| Formula | Symmetry | System | Functional | Remark | Result | expt. |
|---|---|---|---|---|---|---|
| ordered AgCd0.5Zn1.5GaS4 | P1 | at 2 GPa | revPBE0 | - | calculated smallest direct gap 3.546 eV | - |
| CdMnSi | P4/nmm | - | DFT (PBEsol) | not the ground state; without LO-TO splitting | highest-frequency Γ mode without LO–TO splitting 355 cm⁻¹ | - |
| Mn3GeN2 | P63/mmc | - | MACE-MPA-0 (machine-learned potential) | - | lowest zone-center optical phonon frequency (negative if imaginary) 33.08 cm⁻¹ | - |
| Co2PtGa3 | P4/mmm | - | WC | - | D(E) averaged from about 0.2 eV below to about 0.2 eV above E_F 0.356 states/eV per atom | - |
| Ti2ZrSe5Te | P3m1 | - | r2SCAN+rVV10 | - | E_f -1.31 eV/atom | - |
| SrTa2O6 | C2/m | - | DFT (PBEsol) | - | volume per atom 14.6 Å^3/atom | SrTa2O6 (Pnma): volume 13.12 Å³/atom (diffraction) |
| Ta2Ir5Fe | Amm2 | - | DFT (PBEsol) | - | total magnetic moment per atom 0.08 μB/atom | - |
| Cr5Co | Cmmm | - | PET-OMat-S (machine-learned potential) | - | lowest zone-center optical phonon frequency (negative if imaginary) 147.1 cm⁻¹ | - |